Calculated properties

Compound & Symmetry & Case & expt. & Method & Remark & Result \\
\hline
(11-20) 180° domain wall in wurtzite Al$_{0.958}$B$_{0.042}$N & - & armchair polarity-inversion boundary, single sample of random alloy occupancy over 240 sites & - & r2SCAN+rVV10 & - & unit-cell parameter a in the single-domain state 3.083 Å; c (single domain) 4.940 Å \\
wurtzite ZnO co-doped with Na (16.7% of cation sites) and Ga (16.7% of cation sites) & - & stress-free, Zn$_{32}$Na$_8$Ga$_8$O$_{48}$ SQS supercell, one configuration & - & PBEsol & not checked against measurements & unit-cell edge length a 3.281 Å; c lattice parameter 5.250 Å \\
AlNbRu$_2$ & Fm-3m & - & a = 6.135 Å (diffraction) & RPBE & - & lattice parameter along the a axis 6.216 Å \\
Sc-doped wurtzite AlN with Sc on 16.7% of cation sites, filling adjacent (0001) planes one after another & - & Al$_{40}$Sc$_8$N$_{48}$ cell at its equilibrium lattice parameters & - & PBEsol & - & unit-cell edge length a 3.175 Å; c lattice parameter 5.056 Å \\
rocksalt MgO with 4 Mg replaced by Be in a supercell of 16 formula units & - & one special quasirandom structure, (111) film biaxially strained by -2%, space group P1, pseudocubic a ≤ b ≤ c & - & LDA & not checked against measurements; for one orientation of the dopants & unit-cell edge length a 4.055 Å; b lattice parameter 4.067 Å; unit cell parameter c 4.142 Å; formula-unit volume 17.06 Å³; largest deviation of α, β or γ from 90° 2.1 deg \\
zinc blende AlN with Mg on 8.33% of the cation sites and Zr on 8.33% of the cation sites & - & stress-free, one quasi-random Al40Mg4Zr4N48 cell & - & r2SCAN & not checked against measurements & unit-cell edge length a 4.449 Å \\
CsCl-type AgY & - & - & a = 3.619 Å (300 K) & RPBE & - & lattice parameter along the a axis 3.688 Å \\
perovskite-type SrTiO$_3$ in which barium replaces 3 of the strontium atoms in 4 formula units & - & lowest arrangement found, (111) film at 0% biaxial strain, space group Pm, pseudocubic axes a ≤ b ≤ c & - & LDA & not checked against measurements; for one orientation of the dopants & unit-cell edge length a 3.920 Å; b lattice parameter 3.927 Å; unit cell parameter c 3.927 Å; formula-unit volume 60.44 Å³; average inter-octahedral bond angle at the shared anions 174.9 deg; largest deviation of α, β or γ from 90° 0.1 deg \\
polar orthorhombic (Pca21) ZrO2 with Al on 12.5% of the cation sites and compensating vacancies on 3.12% of the O sites, with the dopants filling adjacent cation planes in turn, normal to the polar phase's b axis & - & stress-free, Zr28Al4O62 cell & - & r2SCAN & not checked against measurements; the polar phase is strongly distorted & unit-cell edge length a 5.242 Å; unit-cell parameter b 5.030 Å; c lattice parameter 5.078 Å \\
Al,Y-codoped polar orthorhombic (Pca2_1) ZrO$_2$ with Al on 6.25% and Y on 6.25% of the cation sites and compensating vacancies on 3.12% of the O sites & - & stress-free, Zr$_{28}$Al$_2$Y$_2$O$_{62}$ SQS supercell, one configuration & - & HSE06 & not checked against measurements; a more distorted form of the stress-free polar phase is lower & unit-cell edge length a 5.282 Å; unit-cell parameter b 5.066 Å; c lattice parameter 5.089 Å \\
perovskite-phase PbHfO$_3$ & - & unstressed R3c structure, pseudo-cubic axes ordered a ≤ b ≤ c & - & r2SCAN+rVV10 & - & unit-cell edge length a 4.121 Å; b lattice parameter 4.121 Å; unit cell parameter c 4.121 Å; formula-unit volume 69.99 Å³ \\
wurtzite GaN doped with Sc (50% of all cation sites), with the dopants restricted to alternating c-planes & - & Ga$_{24}$Sc$_{24}$N$_{48}$ cell at its equilibrium lattice parameters & - & r2SCAN & - & unit-cell edge length a 3.366 Å; c lattice parameter 5.252 Å \\
layered hexagonal (held flat) Al0.75Sc0.25N with La on 8.33% of the cation sites & - & stress-free, one quasi-random Al32Sc12La4N48 cell & - & LDA & not checked against measurements & unit-cell edge length a 3.469 Å; c lattice parameter 4.308 Å \\
w-AlN with 6.25% Hf and 2.08% compensating vacancies on the cation sublattice & - & stress-free, Al$_{44}$Hf$_3$N$_{48}$ SQS supercell, one configuration & - & HSE06 & not checked against measurements & unit-cell edge length a 3.141 Å; c lattice parameter 4.992 Å \\
AlB2-type YB$_2$ & P6/mmm & - & a = 3.3 Å (AlB2 type) & RPBE & - & lattice parameter along the a axis 3.316 Å; unit-cell parameter c 3.884 Å \\
wurtzite Al0.75Sc0.25N with Be on 6.25% of the cation sites and compensating vacancies on 2.08% of the N sites & - & stress-free, one quasi-random Al33Sc12Be3N47 cell & - & r2SCAN+rVV10 & not checked against measurements & unit-cell edge length a 3.214 Å; c lattice parameter 5.001 Å \\